Formula; Space group; Case; Functional; Result; experiment
Ga2Ni3Zr; P6_3/mmc; -; r2SCAN, from the Fermi surface; average plasma frequency ω_p 3.58 eV; -
CoFe2B2; Cmmm; -; DFT-r2SCAN; "shear elastic modulus 146 GPa; E 352 GPa"; -
Hf5ScN5; R3m; -; DFT-r2SCAN; "r2SCAN electron-phonon resistivity at 300 K in the lowest-resistivity direction 32.89 μΩ cm; r2SCAN electrical resistivity anisotropy ratio (max/min) 1.05; electrical resistivity due to phonon scattering at 77 K, calculated with Ziman's formula and the r2SCAN functional 3.86 μΩ cm; temperature coefficient of resistivity (TCR) due to electron-phonon scattering at 300 K 0.424 % per K; electron transport lifetime τ_tr at 300 K (Drude model, r2SCAN) 8.3 fs; r2SCAN plasma frequency 4.20 eV"; -
Li3Nb3TeO12; P1; -; DD-r2SCANH with spin-orbit coupling; theoretical electronic band gap 4.72 eV; -
Zr4SiC3; Cmcm; -; DFT-r2SCAN; total magnetic moment per atom 0.00 Bohr magnetons per atom; -
AlFe3Si2; P4/mmm; -; r2SCAN+DMFT at 600 K with a fixed double counting; relative change in resistivity for a tenfold reduction in the assumed scattering rate 86 %; -
La5SiTe4; I4/m; -; r2SCAN, from the optical spectrum; plasma frequency of the conduction electrons 3.76 eV; -
CuLuS2; P3m1; -; r2SCANh; mean atomic volume 19.5 Å3/atom; CuLuS2 (Pnma): volume 20.06 Å³/atom (diffraction)
CoTiZr; Imma; -; DFT-PBEsol; total magnetic moment per atom 0.00 Bohr magnetons per atom; -
SnIn2MgAs4; I-42m; -; AMSET without the carriers' screening of phonons (r2SCAN's bands fitted to HSE06's, with spin-orbit coupling); "n-type Seebeck coefficient S (10¹⁹ cm⁻³, 600 K, AMSET) -98 μV/K; polar optical phonon scattering rate of electrons in the pure crystal at 600 K 19.9 per ps; ratio of POP to total scattering rate for electrons in the pristine crystal at T = 600 K 95 %; electrical conductivity at an electron concentration of 10¹⁹ cm⁻³ and 600 K (AMSET) 831 S/cm"; -
SnIrMg2; P6_3/mmc; (0001) slab; DFT-r2SCAN; E_vac − E_F 3.08 eV; -
W2ZnCuO8; P-1; -; DFT-r2SCAN; "shear elastic modulus 55 GPa; E 147 GPa"; -
SnHgRb2Se4; I-42m; -; DFT-r2SCAN; theoretical lowest direct bandgap 1.96 eV; -
Sr3AsP2; P-62m; -; DFT-r2SCAN; optical dielectric constant calculated with r2SCAN 6.84; -
Zn5Te4S; I-4; temperature: 600, bands: hse06, carriers: electrons, doping: 19; AMSET without the carriers' screening of phonons (r2SCAN's bands fitted to HSE06's, with spin-orbit coupling); "n-type carrier mobility at 600 K computed with AMSET 208 cm²/Vs; μ_e (AMSET, 600 K, second-best axis) 209 cm²/Vs; ratio of POP to total scattering rate for electrons in the pristine crystal at T = 600 K 94 %; polar optical phonon scattering rate of electrons in the pure crystal at 600 K 53.0 per ps; μ_n from AMSET at 600 K and 10¹⁹ electrons/cm³ 142 cm²/Vs; electrical conductivity at an electron concentration of 10¹⁹ cm⁻³ and 600 K (AMSET) 228 S/cm"; -
CoYLa2; Pnma; -; DFT-r2SCAN; "principal plasma energy ratio ħω_p,mid/ħω_p,max 0.92; solar-weighted absorptance of a planar surface 37 %; visible light transmittance of a film 200 nm thick 0.00 %; plasmonic figure of merit −ε′/ε″ at 555 nm 0.37; reflectance (555 nm) 62 %; polarised reflectance contrast ΔR at 555 nm 4 points"; -
BaTa2O6 (barium metatantalate); Pbam; -; DFT-r2SCAN; "BTE-calculated LTC along the a axis at 300 K using r2SCAN 2.56 W m-1 K-1; r2SCAN lattice thermal conductivity κ_L in the b direction at 300 K from the phonon Boltzmann equation 2.39 W m-1 K-1; κ_ph ∥ c (300 K, BTE, r2SCAN) 8.76 W m-1 K-1; mean free path above which phonons carry half of the heat at 300 K (Boltzmann transport, r²SCAN) 7.8 nm; directionally averaged lattice thermal conductivity κ_l at 300 K for a monoisotopic composition (Peierls–Boltzmann equation, r2SCAN) 4.58 W m-1 K-1; four-phonon scattering fraction for heat-carrying modes at 300 K from the Boltzmann transport equation with r2SCAN 7.6 %"; -
Cd4Te3Se; I-42m; -; r2SCAN+rVV10; mean atomic volume 32.9 Å3/atom; -
1T-zirconium disulfide; P-3m1; carriers: electrons, per-atom: 0.1; DFT-r2SCAN; "r2SCAN superconducting T_c for n-type doping of 0.1 electrons/atom 0.7 K; T_c (anisotropic, r2SCAN, 0.1 e⁻/atom doping) 0.8 K; EPC constant λ at an n-type doping level of 0.1 electrons/atom (r2SCAN) 0.39; Allen-Dynes logarithmic average frequency ω_ln for n-type doping of 0.1 carriers per atom, calculated with r2SCAN 18.7 meV"; -
Mg2TeO5; C2/c; -; DFT-r2SCAN; "shear elastic modulus 75 GPa; E 190 GPa"; -
cubic spinel In5AgS8; F-43m; -; an optimally tuned hybrid (PBE-based); "tuned SR EXX fraction 24.5 %; Wannier function spread (tuning orbital) 2.52 Å²"; -
Fe2Ir; Cmcm; -; G₀W₀@PBEsol; "τ_e at 2 eV (G₀W₀, PBEsol starting point) 2.5 fs; inelastic mean free path λ for electrons at 2 eV from one-shot GW with a PBEsol starting point 1.1 nm; inelastic mean free path λ for electrons at 5 eV from one-shot GW with a PBEsol starting point 1.2 nm; G0W0/PBEsol hot-hole lifetime at 2 eV 3.7 fs; hole inelastic mean free path at 2 eV (G0W0 on top of PBEsol) 0.7 nm; λ_maj/λ_min for 2 eV electrons (G0W0/PBEsol) 10.9"; -
ThSbTe; P4/nmm; (001) surface; DFT-r2SCAN; E_vac − E_F 3.88 eV; -
Zn2Mo3N; P4_132; -; DFT-r2SCAN; total magnetic moment per atom 0.00 Bohr magnetons per atom; -